Simulation summary

## GeSe, sheet, -1.5% biaxial strain in its plane
r²SCAN results
E_vac − E_VBM: 4.42 eV

## IrNi5Cu2Al8 [Cmmm, #65], uniaxially strained by -1.2% along [100]
GGA-PBEsol results
cell volume per atom: 12.2 A^3/atom

## MgCuO2 [P4mm, #99]
rev-vdW-DF2 results
cell volume per atom: 13.3 A^3/atom

## alpha-nickel(II) sulfide, +3.6% (0001) biaxial strain, out-of-plane dimension fixed
MACE-MPA-0 (machine-learned potential) results
total energy per atom referenced to zero strain: 28.21 meV per atom
mean in-plane stress (negative in compression): 8.605 GPa

## germanium [I4/mmm, #139]
GFN1-xTB (tight binding) results
remark: without LO-TO splitting
highest-frequency Γ mode without LO–TO splitting: 231 cm^-1
measured: Ge (diamond type, Fd-3m): highest zone-centre phonon 301 cm⁻¹ (Raman scattering)

## manganese diboride [P6/mmm, #191], +1.6% biaxial strain parallel to (0001)
GGA-PBEsol results
cell volume per atom: 7.6 A^3/atom
measured: unstrained MnB2 (P6/mmm): volume 7.93 Å³/atom (diffraction)

## Eu2Cu12P7 [P-3, #147]
PBE+U results
cell parameter a: 9.524 angstrom
lattice parameter c: 3.919 angstrom

## ordered Hf0.5Zr0.25Ti0.25O2 [P2, #3]
HSE results
theoretical Eg: 4.62 eV

## Hf4Ni3As8 [P-4m2, #115]
GGA-PBE results
largest single-site spin moment (m_max): 0.000 μB

## lithium hydroxide [P4/nmm, #129], -2% biaxial strain parallel to (001)
r²SCAN+D4 results
cell volume per atom: 8.3 A^3/atom
measured: unstrained LiOH (P4/nmm): volume 9.08 Å³/atom (diffraction)

## tetragonal lead titanate [P4mm, #99]
PET-MAD-S 1.6 (machine-learned potential) results
cell volume per atom: 13.1 A^3/atom
measured: volume 12.66 Å³/atom (90 K, diffraction)

## zinc-blende indium arsenide, +1% biaxial strain parallel to (001)
PBE+D3 results
total energy per atom referenced to zero strain: 1.138 meV per atom
mean in-plane stress (negative in compression): 0.639 GPa